First-principles data

At the DFT-PBEsol level, AlB2-type scandium diboride in P6/mmm shows a heat of formation of -0.9 eV/atom. Experiment gives it a formation enthalpy of -307 kJ/mol (AlB2 type, solution calorimetry).

At the LAK level, sodium yttrium oxide in R-3m shows an atomic volume of 14 Å^3/atom. In experiments on NaYO2 (C2/c), the volume is 13.62 Å³/atom (diffraction).

According to DFT (LDA), ordered Sr0.5Ca0.5Mg2Sb2 in C2/m has a heat of formation of -0.8 eV/atom.

At the DFT-PBE level, ordered Mg0.5Zn0.5Se in R-3m (remark: doubtful) shows an ε(0) of 48.

At the PET-OMAD-S (machine-learned potential) level, ordered Rb0.75K0.25I in Pm-3m shows a VRH shear modulus G of 4.93 GPa, a polycrystalline Young's modulus (Hill) of 12.80 GPa, a maximum zone-centre vibrational frequency of the computational cell of 77.91 1/cm, a formation energy referenced to the Fm-3m phases of KI and RbI of 3.845 meV atom⁻¹, a ν_H of 0.297 and a longitudinal sound velocity v_l (polycrystalline) of 2.203 km/s.

According to DFT-PBEsol, AsBGaSb in R3m (+0.8% biaxial strain parallel to (0001)) has a frequency of the lowest Γ-point optical mode (negative values denote imaginary frequencies) of 70.10 1/cm.

At the DFT-PBEsol level, Cu2PdSn in P-6m2 shows a calculated band gap of 0.0 eV.

At the DFT (LDA) level, NiSi3P4 in I-42m shows an atomic volume of 17 Å^3/atom. Experimentally, NiSi3P4 (I-42m) has a volume of 17.22 Å³/atom (diffraction).

According to optB88-vdW, 3C-carborundum in F-43m (-2.4% [110] uniaxial strain, lateral dimensions fixed) has an orientationally averaged effective hole mass (harmonic average) of 0.524 m₀, a strain energy of 9.847 meV atom⁻¹ and a tension-positive uniaxial stress of -12.85 GPa. In the lab, unstrained SiC (3C, F-43m) shows a hole mass of 0.45 m_e.

According to DFT-r2SCAN, SrPb in P4/mmm has a density of 7.240 g cm⁻³, an average distance from each atom to its closest neighbor of 3.577 Å, a mean separation ⟨d⟩ between strontium and its 12 closest neighbors of 3.637 Å and a mean separation ⟨d⟩ between lead and its 12 closest neighbors of 3.637 Å.

According to DFT-PBE, vacancy-ordered double perovskite caesium hafnium iodide has a calculated lowest direct band-gap energy E_dir of 2.255 eV.

At the DFT-PBEsol level, InLi in Pm-3m (remark: doubtful) shows a mean Fermi speed of 12.37 10⁵ m/s.

At the DFT-PBEsol level, zinc-blende AlP in F-43m (+1.6% biaxial strain in the (110) plane, other dimensions held) shows a calculated band gap of 1.4 eV. As measured, unstrained AlP (F-43m) has a band gap of 2.5 eV.

At the DFT-PBEsol level, 4H-germanium shows a VRH shear modulus G of 45.34 GPa, a polycrystalline Young's modulus (Hill) of 110.3 GPa, a second-order elastic constant C11 of 129.2 GPa, a second-order elastic constant C12 of 35.29 GPa, a second-order elastic constant C13 of 28.30 GPa and a second-order elastic constant C33 of 142.2 GPa. As measured, Ge (Fd-3m) has a shear modulus of 54.6 GPa and a Young's modulus of 128 GPa.

At the PET-OMAD-S (machine-learned potential) level, gamma-magnesium silver antimonide (at 1.5 gigapascals) shows a VRH shear modulus G of 16.46 GPa, a polycrystalline Young's modulus (Hill) of 45.76 GPa, a second-order elastic constant C11 of 78.36 GPa, a second-order elastic constant C12 of 64.84 GPa, a second-order elastic constant C44 of 29.42 GPa and a ν_H of 0.390. In experiments on MgAgSb (I-4c2), the Young's modulus is 55 GPa (polycrystal, nanostructure, indentation).

At the DFT-PBEsol level, fcc metallic lithium shows an atomic volume of 20 Å^3/atom. When it is measured, the volume is 21.35 Å³/atom (diffraction).